DFT results

| crystal | space group | case | method | remark | result | observed |
|---|---|---|---|---|---|---|
| Ge5SSe3Te | R3m | - | HSEsol+SOC | - | calculated direct gap Eg,dir 0.642 eV | - |
| NaMgSb | F-43m | - | WC | - | hole effective mass (harmonic mean over directions) 0.218 m_0 | - |
| Ca4PBiO | I4mm | - | GGA-PBEsol | - | ΔHf -1.65 eV atom⁻¹ | - |
| GaAl2BN4 | I-4 | (001) biaxial strain, ε = -1% | SOGGA | - | calculated VBM–CBM gap 2.94 eV | - |
| SrHfO3 | Imma | on the lattice of SrPtO3 | G0W0+BSE | - | refractive index at 589 nm including excitonic effects 2.102 | - |
| HfZrGe2O8 | Cm | at 15 GPa | GGA-PBEsol | without LO-TO splitting | highest phonon wavenumber at q = 0 (without LO–TO splitting) 851 1/cm | - |
| KRb3Sr4As4 | I4mm | - | PET-OMat-S (machine-learned potential) | - | ΔHf -0.78 eV atom⁻¹ | - |
| In2Al2PBi3 | P3m1 | - | CAM-B3LYP | - | calculated VBM–CBM gap 1.36 eV | - |
| KAgZn3S4 | Cm | - | HSE | - | highest phonon frequency at q = 0 for the cell used in the calculation 346.1 1/cm | - |
| ScSn | Cmcm | - | BEEF-vdW | - | mean density of states in a window of roughly ±0.2 eV centred on EF 0.629 states/eV per atom; average vF 4.034 10⁵ m/s | - |
| Hf2V | P4/nmm | - | GGA-PBEsol | - | volume 18.6 A^3/atom | - |
| Mo2Ru3RhSi2 | I4mm | - | r²SCAN | - | density 10.11 g cm⁻³; mean nearest-neighbour distance 2.534 Å; a-axis length 4.006 Å; lattice parameter c 13.40 Å; mean interatomic distance between ruthenium and its 13 nearest neighbouring atoms 2.701 Å; mean interatomic distance between rhodium and its 13 nearest neighbouring atoms 2.715 Å | - |
| La4PAsSb2 | P2/m | - | HSE | without LO-TO splitting | highest phonon wavenumber at q = 0 (without LO–TO splitting) 207 1/cm | - |
| Be5S4Te | I-4m2 | - | r²SCAN | - | calculated direct gap Eg,dir 2.229 eV | - |
| NiSn2 | Fm-3m | - | MACE-MPA-0 (machine-learned potential) | - | lowest ω_opt(Γ) (< 0 if imaginary) 130.9 1/cm | - |
| ZnSbAs | P3m1 | keeping the HgSbAs lattice | HSE | - | calculated VBM–CBM gap 0.00 eV | - |
| ScZrMo4 | F-43m | - | WC | - | mean density of states in a window of roughly ±0.2 eV centred on EF 0.756 states/eV per atom | - |
| FrScTe2 | P63/mmc | - | r²SCAN+D3(BJ) | - | calculated VBM–CBM gap 1.15 eV | - |
| CoB | Pnma | (010) biaxial strain, ε = -3% | r²SCAN | - | volume 7.3 A^3/atom | unstrained CoB (Pnma): volume = 7.86 Å³/atom (diffraction) |
| FrCs4HBr4 | I4/m | [100] axis strained uniaxially by +1.5% | HSE | - | calculated direct gap Eg,dir 4.071 eV; elastic strain energy 0.525 meV atom⁻¹; σ (uniaxial, tension positive) 0.225 GPa | - |
| rock-salt CaO | Fm-3m | -3% uniaxial strain along [110] | DD-RSH-CAM | - | calculated direct gap Eg,dir 7.318 eV | unstrained CaO (Fm-3m): smallest direct gap = 7.08 eV (assigned to Γ though others put the least direct gap at X, at an unstated temperature) |
| PbZn5S4Te2 | Cm | keeping the HgZn5S4Te2 lattice | HSE | - | mean nearest-neighbour distance 2.412 Å; avg. NN distance at the Pb site (4 neighbors) 2.757 Å | - |
| Cs2KIrH6 | Fm-3m | - | vdW-DF2 | - | lowest ω_opt(Γ) (< 0 if imaginary) 73.00 1/cm | - |
| orthorhombic LaGaO3 | Pnma | +0.75% biaxial strain in the (001) plane | CHGNet 0.3.0+D3(BJ) (machine-learned potential) | - | volume 12.1 A^3/atom | unstrained LaGaO3 (Pnma): volume = 11.78 Å³/atom (diffraction) |
| Cd4Sn2SeTe5 | P3m1 | keeping the Pb4Sn2SeTe5 lattice | r²SCAN | - | calculated VBM–CBM gap 0.22 eV | - |
| Lu2RhNi | P4/mmm | - | HSE | - | ΔHf -0.79 eV atom⁻¹ | - |
| BeHg2Cd2S5 | Imm2 | - | r²SCAN-L | - | ΔHf -0.54 eV atom⁻¹ | - |
| SrTa2S5O | Cm | [001] axis strained uniaxially by +2% | r²SCAN | - | lowest ω_opt(Γ) (< 0 if imaginary) -46.31 1/cm; mean electronic dielectric constant ε∞ 7.096; zero-frequency electronic refractive index (directional average) 2.664 | - |
| K3NaCu2As2 | Pm | - | r²SCAN+D3(BJ) | - | ΔHf -0.44 eV atom⁻¹ | - |
| Hf2GaN | P63/mmc | - | LAK | - | volume 15.7 A^3/atom | - |
| BaAu2SiTe4 | I222 | - | r²SCAN | - | calculated VBM–CBM gap 0.53 eV | - |
| Mg2CdN2 | C2/m | - | HSE | - | calculated direct gap Eg,dir 1.442 eV | - |